Calculations on HgCdO₂ (P2₁/c, No. 14) with HSE06 yield a theoretical smallest direct gap of 1.49 eV. Experiment gives YPO4 (I41/amd) an optical gap of 8.55 eV (powder, 7 K, exciton peak in VUV luminescence excitation spectrum). With HSE06, we obtain for xenotime YPO4 (I41/amd) a theoretical smallest direct gap of 8.10 eV. With HSE06, we obtain for Ca₂NbMoO₆ (P2₁/c, No. 14) a theoretical smallest direct gap of 1.96 eV, a crystal density of 5.01 g cm⁻³ and a decomposition energy ΔEd (compound minus competing phases) of 11 meV atom⁻¹. Calculations on Ca₂RhO₅ (Pna2₁, No. 33) with HSE06 yield a theoretical smallest direct gap of 1.21 eV. With r2SCAN+U, we obtain for YMnInO₅ (Pnma, No. 62) a theoretical smallest direct gap of 2.34 eV. With r2SCAN+rVV10, we obtain for InSnSiN₃ (P6₃, No. 173) a theoretical smallest direct gap of 1.23 eV. With HSE06, we obtain for KP₃I₄ (P2₁/c, No. 14) a theoretical smallest direct gap of 2.32 eV and a theoretical band gap including spin-orbit coupling of 2.24 eV. With r2SCAN+U, we obtain for Mg₂BeF₆ (Pnma, No. 62) a theoretical smallest direct gap of 7.53 eV. Calculations on LuBiSnO₆ (Pna2₁, No. 33) with r2SCAN+rVV10 yield a theoretical smallest direct gap of 1.60 eV. With HSE06, we obtain for Cs2BaI4 (C2) a theoretical smallest direct gap of 4.66 eV. Experimentally, BeO (P63mc) has a band gap of 10.6 eV. With r2SCAN, we obtain for BeO (Pa-3) a theoretical smallest direct gap of 6.61 eV. With r2SCAN+rVV10, we obtain for Cd4AlPTe4 (P21) a theoretical smallest direct gap of 1.01 eV. With HSE06, we obtain for Lu₂BeO₄ (Fddd, No. 70) a theoretical smallest direct gap of 5.09 eV. Calculations on Sr3As4O12Cl2 (P-3) with HSE06 yield a theoretical smallest direct gap of 5.29 eV. Calculations on TaSiN₂H (P3m1, No. 156) with HSE06 yield a theoretical smallest direct gap of 1.74 eV. Calculations on Ba₂Ge (Fm3̄m, No. 225) with HSE06 yield a theoretical smallest direct gap of 0.35 eV. Calculations on CsRbAu2 (I41/acd) with HSE06 yield a theoretical smallest direct gap of 1.07 eV and a theoretical band gap including spin-orbit coupling of 0.97 eV. Calculations on Y2FeS4 (Pbam) with r2SCAN+rVV10 yield a theoretical smallest direct gap of 0.57 eV. With r2SCAN+rVV10, we obtain for TiSn₃O₅ (C2/c, No. 15) a theoretical smallest direct gap of 0.97 eV. With HSE06, we obtain for CO2 (C2) a theoretical smallest direct gap of 7.45 eV. With HSE06, we obtain for YB3O6 (Ibam) a theoretical smallest direct gap of 7.20 eV. Calculations on MgVO₂ (R3̄m, No. 166) with HSE06 yield a theoretical smallest direct gap of 3.46 eV, a crystal density of 4.65 g cm⁻³ and a decomposition energy ΔEd (compound minus competing phases) of -7 meV atom⁻¹. Calculations on Sc₂Te₃ (Pnma, No. 62) with r2SCAN+rVV10 yield a theoretical smallest direct gap of 0.84 eV. Calculations on Bi₂IrSe₅ (P1̄, No. 2) with HSE06+D3 yield a theoretical smallest direct gap of 0.83 eV and a crystal density of 8.16 g cm⁻³.